Computed values

half-Heusler TiPtGe, [111] axis strained uniaxially by +2% by HSE -> theoretical smallest direct gap 2.473 eV
NaLiS [P4/nmm] by WC -> theoretical smallest direct gap 3.114 eV
orthorhombic BaH₂ by HSE -> theoretical smallest direct gap 4.360 eV
KGeO₆I [P312], uniaxial [1-100] strain of +2.4%, laterally clamped by r²SCAN -> theoretical smallest direct gap 3.316 eV
Ga3BP4 [R3m], +1% uniaxial strain along [0001] by DD-r²SCANH -> theoretical smallest direct gap 1.608 eV
HgPbSe₂ [P-4m2] by GGA-PBEsol (remark: doubtful: the gap is so narrow that the bands may be crossed or inverted) -> theoretical smallest direct gap 0.707 eV
Al₆PAs₅ [C222], +0.75% equibiaxial strain in (001) by HSE -> theoretical smallest direct gap 2.038 eV
MgCu₂SnTe₃Se [Cm] by r²SCAN -> theoretical smallest direct gap 0.319 eV
Rb₂TiBr₆ [I4/m], fixed Rb₂ZrBr₆ cell by HSE -> theoretical smallest direct gap 2.698 eV
InSb by SCAN0 -> theoretical smallest direct gap 0.890 eV; vs lab value: band gap = 0.17 eV (zinc blende, 300 K, FTIR transmittance)
In₄AlP₄As [I-4m2] by DD-r²SCANH -> theoretical smallest direct gap 1.660 eV
delafossite AgAlO₂ [R-3m], -1% equibiaxial strain in (0001) by DD-RSH-CAM -> theoretical smallest direct gap 5.049 eV